DFT results

We ran RS-DDH on CdZn4S5 (R3m) (+3.6% shear strain between [0001] and [11-20]) and found that its computed bandgap is 2.9 eV. When CdZn4S5 (alloy, F-43m) is measured, the band gap is 3.25 eV (film, 190 nm, optical absorption).
When cubic VPd3 (Pm-3m) is calculated with HISS (remark: not the ground state), the computed bandgap is 0.0 eV.
We ran DFT-HSE06 on RbK2Cu3Cl6 (C2/m) and found that its computed bandgap is 4.8 eV.
We ran DFT-HSE06 on antiperovskite Ca3SnO (Pm-3m) and found that its computed bandgap is 0.4 eV.
We ran HISS+SOC on rhombohedral BaPdZn2 (R-3m) (cell parameters taken from BaCuZn2) and found that its computed bandgap is 0.0 eV.
When BaRaCaSeO6 (F-43m) is calculated with DFT-r2SCAN, the computed bandgap is 2.9 eV.
We ran DFT-r2SCAN on monoclinic CsRbAlInO4 (P2/m) and found that its computed bandgap is 3.1 eV.
When GaAlS2Se (Cm) (+1.2% uniaxial strain along [010]) is calculated with DFT-HSE06, the computed bandgap is 3.0 eV.
When monoclinic Cu2CdGeS3Se (Cm) is calculated with DFT-HSE06, the computed bandgap is 1.5 eV.
When tetragonal CuAg2In (I4/mmm) is calculated with DFT-HSE06, the computed bandgap is 0.0 eV.
We ran rev-vdW-DF2 on tetragonal MoWFe6Si4 (I4/mmm) and found that its computed bandgap is 0.0 eV.
When cubic ordered LiCl0.75Br0.25 (Pm-3m) (-1.2% equibiaxial strain in (001)) is calculated with DFT-HSE06, the computed bandgap is 7.3 eV.
We ran SOGGA11-X on Cd2InPN4 (Pmn21) and found that its computed bandgap is 3.4 eV.
We ran DFT-r2SCAN on HP-bismuth oxide (P31c) (+0.8% equibiaxial strain in (0001)) and found that its computed bandgap is 2.1 eV. When unstrained Bi2O3 (phase not stated) is measured, the band gap is 2.8 eV (300 K, direct).
We ran r²SCANh+SOC on tetragonal LiTl4F5 (I4/m) and found that its computed bandgap is 3.3 eV.
When Pb4CGe3 (P3m1) is calculated with DFT-HSE06, the computed bandgap is 0.0 eV.
We ran BEEF-vdW on tetragonal Mg4IrCu (I422) and found that its computed bandgap is 0.0 eV.
We ran DD-PBE0 on orthorhombic ordered Ga0.75Al0.25N (Amm2) (uniaxially strained by +3% along [001]) and found that its computed bandgap is 3.5 eV. In the lab, Ga0.75Al0.25N (alloy, P63mc) shows a band gap of 3.95 eV (film, 106 nm, 300 K, spectroscopic ellipsometry).
We ran DFT-r2SCAN on rhombohedral CaCd2Zn2Te5 (R3m) and found that its computed bandgap is 1.2 eV.
We ran DD-r²SCANH on β-SeO2 (Pmc21) and found that its computed bandgap is 6.3 eV.
When monoclinic InAl3P2SbAs (Cm) is calculated with PBE0, the computed bandgap is 1.8 eV.
When SrTe (P63/mmc) (-1.2% uniaxial strain along [11-20]) is calculated with DFT-HSE06, the computed bandgap is 2.6 eV. In the lab, unstrained SrTe (Fm-3m) shows a smallest direct gap of 3.6 eV (optical spectroscopy).
We ran PBE0 on tetragonal CsRbCa2As2 (P4mm) (cell parameters taken from CsRbCa2P2) and found that its computed bandgap is 2.8 eV.
We ran DFT-HSE06 on tetragonal Cd4S2SeTe (I-4) and found that its computed bandgap is 1.6 eV.
We ran HSEsol+SOC on orthorhombic IrPb (Cmcm) and found that its computed bandgap is 0.0 eV.
We ran DD-r²SCANH on rhombohedral Ag2PtF6 (R-3) (sheared by +0.75% between the [1-100] and [0001] axes) and found that its computed bandgap is 6.2 eV.
We ran DFT-r2SCAN on monoclinic zirconium monosilicide (P2_1/m) and found that its computed bandgap is 0.0 eV. When ZrSi (phase not stated) is measured, the band gap is 0 eV (metallic, no gap).
We ran DFT-PBEsol on trigonal AlIn6GaN8 (P3m1) (remark: doubtful: the gap is so narrow that the bands may be crossed or inverted) and found that its computed bandgap is 0.1 eV.
We ran BEEF-vdW on IrPtAl2 (Cmme) and found that its computed bandgap is 0.0 eV.
When CuAl2Se3I (Cm) (at 2 GPa) is calculated with HSE12s+SOC, the computed bandgap is 2.6 eV.
We ran DD-r²SCANH+SOC on Cd2PbHgSTe3 (Pm) and found that its computed bandgap is 1.1 eV.
When monoclinic CaAs3 (C2/m) is calculated with WC, the computed bandgap is 0.0 eV. In the lab, CaAs3 (triclinic CaP3-family structure, P-1) shows a band gap of 0.17 eV (single crystal, magneto-infrared reflectivity).